We ran DFT (PBE) on the (111) surface of PdSe2 in Pa-3 (3.7 Å film) and found that its mean distance to the closest neighbouring atom is 2.430 Å, its geometric slab thickness excluding atomic radii is 2.190 Å and its shortest interatomic contact is 2.378 Å.

When Sn substituting for Ga (3-fold site) in LuCoGa5 in P4/mmm (1 in 20) is calculated with r2SCAN meta-GGA, the electronic density of states near the Fermi level (within about 0.4 eV) is 0.304 states/eV per atom.

We ran rSCAN on the (110) surface plane of fcc aluminium (film 8.5 angstroms in thickness) (remark: doubtful) and found that its electronic density of states near the Fermi level (within about 0.2 eV) is 0.536 states/eV per atom.

When the Ti_Sn defect in silver tin diselenide in R3̄m, no. 166 (14.3% Ti substitution) is calculated with r2SCAN meta-GGA, the lattice parameter along the a axis is 4.023 Å, the unit-cell parameter c is 19.60 Å, the average distance from the dopant site to its 6 nearest neighbors is 2.625 Å and the relative change in mean atomic volume is -0.769 %.

When disodium selenide in I4/mmm, no. 139 is calculated with DFT (PBEsol), the atomic volume is 26 A^3/atom. Measurements on Na2Se (Fm-3m) find a volume of 26.31 Å³/atom (diffraction).

When ordered CuAl₀.₅Ga₀.₅Se₂ in I4̄, no. 82 is calculated with vdW-DF-C09, the atomic volume is 22 A^3/atom.

We ran PET-OMat-S (machine-learned potential) on ordered In₂Sc₀.₅Al₀.₅YN₄ in P3m1, no. 156 (remark: doubtful: the cell and its end members may not have kept one structure) and found that its enthalpy of mixing ΔH_mix from the P3m1 end members In₂YAlN₄ and In₂YScN₄ is 4.369 meV atom⁻¹.

We ran r2SCAN meta-GGA on ordered BeCd₀.₅Zn₀.₅Se₂ in Cm, no. 8 and found that its atomic volume is 21 A^3/atom.

We ran optB88-vdW on the neutral Si_Ti defect in C49 titanium disilicide in Cmcm, no. 63 (30-atom supercell) and found that its electronic density of states near the Fermi level (within about 0.4 eV) is 0.307 states/eV per atom.

We ran PBE+D3(BJ) on a two-dimensional crystal of HfSSe in P3m1, no. 156 (N = 2 layers) and found that its energy of cleavage is 0.4 J m⁻².

We ran PBE+D3(BJ) on BiSbSeTe₂ in Cm, no. 8 and found that its lattice parameter along the a axis is 7.357 Å, its cell parameter along the b axis is 4.246 Å and its unit-cell parameter c is 19.79 Å.

When ordered Cd₀.₅Hg₀.₅S in R3m, no. 160 is calculated with r2SCAN meta-GGA, the lattice parameter along the a axis is 4.178 Å, the unit-cell parameter c is 20.41 Å, the ρ is 6.091 g/cc, the mean distance to the closest neighbouring atom is 2.552 Å and the Cd–neighbour distance averaged over the 4 closest atoms is 2.547 Å.

When the (11-20) surface of Al2O3 in R3m (6.0 Å film) is calculated with PET-OMAD-S (machine-learned potential), the surface formation energy is 1.2 J m⁻². Experiment gives Al2O3 (phase not stated) a mean surface energy of 0.905 J/m² (polycrystal).

We ran DFT-LDA on the (010) surface plane of Nb₂TaCN₂ in Immm, no. 71 (film 8.8 angstroms in thickness) and found that its mean distance to the closest neighbouring atom is 2.134 Å, its geometric slab thickness excluding atomic radii is 6.960 Å and its shortest interatomic contact is 2.063 Å.

We ran RPBE on the (001) surface of TaSi2 in I4/mmm (8.2 Å film) and found that its surface formation energy is 1.8 J m⁻².

We ran DFT (PBEsol) on the (110) surface plane of B2 cobalt monoaluminide (film 22.2 angstroms in thickness) and found that its workfunction is 4.9 eV.